Simulation summary

HfTiFe3As2 [R3m], 2 + 2 superlattice
functional: MACE-MPA-0+D3(BJ) (machine-learned potential)
ΔEf: -0.51 eV/atom

CdBr2, two-dimensional crystal, bilayer, one layer rotated by 180°, Br directly above Br
functional: LDA
interlayer binding energy Eb of the two sheets: 0.057 J/m^2

NbPt3 [I4/mmm, tetragonal]
functional: WC
D(E) averaged from about 0.4 eV below to about 0.4 eV above EF: 0.568 states/eV per atom

NbCo4Cu [F-43m]
functional: SCAN
net magnetic moment μ: 0.92 μ_B/atom

D022 NbAl3 [I4/mmm]
functional: PBEsol
V/N: 15.7 Å³/atom

BaCa2SnO [P4/mmm, tetragonal]
functional: r²SCAN
calculated E_gap: 0.00 eV

SrCaTi2O6 [P4/mmm, tetragonal], superlattice period 2 + 2
functional: r²SCAN
median energy of optical excitations: 6.307 eV

LaScAg2Cd2P4 [P3m1, trigonal], superlattice period 1 + 1
functional: WC
direction-averaged hole mass mh (harmonic mean): 0.180 mₑ

AgCu2I2Br2 [P-42m], 2 + 2 superlattice
functional: PET-MAD-S 1.6 (machine-learned potential)
compression modulus: 21 GPa

AgCu6In [P-6m2, hexagonal]
functional: PET-MAD-S 1.6 (machine-learned potential)
ΔEf: 0.06 eV/atom

TaNb [R-3m, rhombohedral]
functional: SevenNet-l3i5 (machine-learned potential)
ΔEf: 0.16 eV/atom

Al2SbAs [P-421m], 2 + 2 superlattice
functional: r2SCAN+D4
conduction-band effective mass: 0.26 mₑ

MnCoSi [Pnma, orthorhombic]
functional: r²SCAN
V/N: 12.0 Å³/atom
experiment: volume = 12.27 Å³/atom (diffraction)

TaNbN2 [Pmm2, orthorhombic], superlattice period 1 + 1
functional: SevenNet-0 (machine-learned potential)
GH: 79.15 GPa
polycrystalline Young's modulus (Hill): 217.5 GPa
Poisson's ratio from the Hill-averaged bulk and shear moduli: 0.374
speed of sound (longitudinal, polycrystalline): 6.042 km/s
transverse wave speed cT in a polycrystalline solid: 2.713 km/s
elastic Debye temperature θD: 401.9 K

Fe3AlSi2 [P4/mmm]
functional: r²SCAN
remark: doubtful
ΔEf: -0.29 eV/atom

SiP, sheet
functional: vdW-DF3-opt2
ΔEf: -0.08 eV/atom